SnCa₂GeTe₄ (space group P2/m, No. 10), Pb substituting for Sn, sublattice concentration 1/4
functional: WC
theoretical largest energy gap near the Fermi level: 1.091 eV
theoretical HOMO-LUMO energy gap ΔEHL: 1.091 eV

Cu₂SiS₃ (space group Cm, No. 8)
functional: DD-r²SCANH
theoretical largest energy gap near the Fermi level: 2.497 eV
theoretical HOMO-LUMO energy gap ΔEHL: 2.497 eV
experimental value: Cu2SiS3 (phase not stated): band gap 2.56 eV

NiLa₂GeO₆ (space group C2/m, No. 12), In substituting for Ge, sublattice concentration 1/4
functional: r²SCANh
remark: not the ground state
theoretical largest energy gap near the Fermi level: 2.262 eV
theoretical HOMO-LUMO energy gap ΔEHL: 0.000 eV
total spin magnetic moment of the cell: 7 μB
largest local spin magnetic moment μ_spin: 1.677 μB

2H-barium nickel trioxide, Mg substituting for Ni, sublattice concentration 1/6
functional: r2SCAN
theoretical largest energy gap near the Fermi level: 1.641 eV
theoretical HOMO-LUMO energy gap ΔEHL: 0.000 eV

Al₆GaPAs₆ (space group R3m, No. 160)
functional: r²SCAN+rVV10
theoretical largest energy gap near the Fermi level: 1.707 eV
theoretical HOMO-LUMO energy gap ΔEHL: 1.707 eV

chalcostibite copper antimony disulphide, Ru substituting for Cu, sublattice concentration 1/8
functional: HSE06
theoretical largest energy gap near the Fermi level: 0.458 eV
theoretical HOMO-LUMO energy gap ΔEHL: 0.458 eV
total spin magnetic moment of the cell: 1 μB
largest local spin magnetic moment μ_spin: 0.644 μB
experimental value: CuSbS2 (Pnma): optical gap 1.5 eV (surface oxidised to antimony oxide, optical measurements)

Cu₂AgPS₄ (space group Pmn2₁, No. 31), Pd substituting for Cu, 25% Pd doping
functional: M06-SX
remark: doubtful
theoretical largest energy gap near the Fermi level: 1.449 eV

HgCdSeTe (space group R3m), neutral Te vacancy, 28-atom cell
functional: HSE06
theoretical largest energy gap near the Fermi level: 1.261 eV
theoretical HOMO-LUMO energy gap ΔEHL: 1.261 eV

Gd2ZnO4 (space group C2/m), neutral Gd vacancy (site 2 of 2), 28-atom cell
functional: HSE06
remark: doubtful: the result may owe much to the strain of another method's geometry
theoretical largest energy gap near the Fermi level: 3.331 eV
theoretical HOMO-LUMO energy gap ΔEHL: 0.338 eV

Mg3Cd2Zn3S8 (space group Pm), neutral Mg vacancy (site 1 of 3), 32-atom cell
functional: PBEsol
remark: doubtful: the moment doesn't fit the electron count, so bands are partly filled on this k-mesh
theoretical largest energy gap near the Fermi level: 1.771 eV
theoretical HOMO-LUMO energy gap ΔEHL: 0.000 eV

ZnCu₂GeTe₄ (space group I-4, No. 82)
functional: HSE06
remark: doubtful
theoretical largest energy gap near the Fermi level: 0.552 eV

zinc-blende ZnPo
functional: HSE06
theoretical largest energy gap near the Fermi level: 0.474 eV
theoretical HOMO-LUMO energy gap ΔEHL: 0.474 eV

InAsO4 (space group I41/amd)
functional: CAM-B3LYP
theoretical largest energy gap near the Fermi level: 6.894 eV
theoretical HOMO-LUMO energy gap ΔEHL: 6.894 eV

AcBr₂I (space group Cmcm, No. 63), neutral Br on the I site, supercell size: 24 atoms
functional: HSE06+D3(BJ)
theoretical largest energy gap near the Fermi level: 3.870 eV
theoretical HOMO-LUMO energy gap ΔEHL: 3.870 eV

BaGaTaO5 (space group C2/c)
functional: r²SCAN0
theoretical largest energy gap near the Fermi level: 6.247 eV
theoretical HOMO-LUMO energy gap ΔEHL: 6.247 eV

Mo₃WSe₇Te (space group Pm, No. 6)
functional: rVV10
theoretical largest energy gap near the Fermi level: 0.736 eV
theoretical HOMO-LUMO energy gap ΔEHL: 0.736 eV

thallium trichlorostannate (space group P-1, No. 2), In substituting for Sn, sublattice concentration 1/6
functional: TM
theoretical largest energy gap near the Fermi level: 1.077 eV
theoretical HOMO-LUMO energy gap ΔEHL: 0.357 eV

V₂Nb₂SrO₁₁ (space group Cm, No. 8), Zr substituting for vanadium (site 1 of 2), sublattice concentration 1/4
functional: DD-PBE0
remark: doubtful
theoretical largest energy gap near the Fermi level: 2.338 eV
experimental value: undoped V2Nb2SrO11 (Cm): band gap 2.01 eV (powder, UV-vis diffuse reflectance)

Ga3AlSe4 (space group P3m1), In substituting for Al (site 2 of 2), 25% In
functional: LC-ωPBE
theoretical largest energy gap near the Fermi level: 5.876 eV
theoretical HOMO-LUMO energy gap ΔEHL: 5.876 eV

ordered Ge₀.₁₂₅Si₀.₈₇₅ (space group Pmn2₁, No. 31), neutral Si on the Ge site, supercell size: 32 atoms
functional: vdW-DF2
theoretical largest energy gap near the Fermi level: 0.828 eV
theoretical HOMO-LUMO energy gap ΔEHL: 0.828 eV

InRbCs₂I₄ (space group P2/m, No. 10), Br substituting for I (next to 3 Cs, 1 In and 2 Rb), sublattice concentration 1/16
functional: HSE06
theoretical largest energy gap near the Fermi level: 3.695 eV
theoretical HOMO-LUMO energy gap ΔEHL: 3.695 eV

BaLiP (space group P-6m2, No. 187), neutral Li vacancy, supercell size: 54 atoms
functional: HSE06
theoretical largest energy gap near the Fermi level: 1.183 eV
largest local spin magnetic moment μ_spin: 0.033 μB

β-TaNO (space group P21/c), Cr substituting for Ta, 1 in 8
functional: HSE06
theoretical largest energy gap near the Fermi level: 1.300 eV
theoretical HOMO-LUMO energy gap ΔEHL: 1.300 eV
total spin magnetic moment of the cell: 1 μB
largest local spin magnetic moment μ_spin: 1.420 μB
experimental value: undoped TaNO (P21/c): band gap 2.5 eV (approximate value)

Ga₃InTeS₃ (space group P3m1, No. 156)
functional: PBEsol+D3
theoretical largest energy gap near the Fermi level: 0.327 eV
theoretical HOMO-LUMO energy gap ΔEHL: 0.327 eV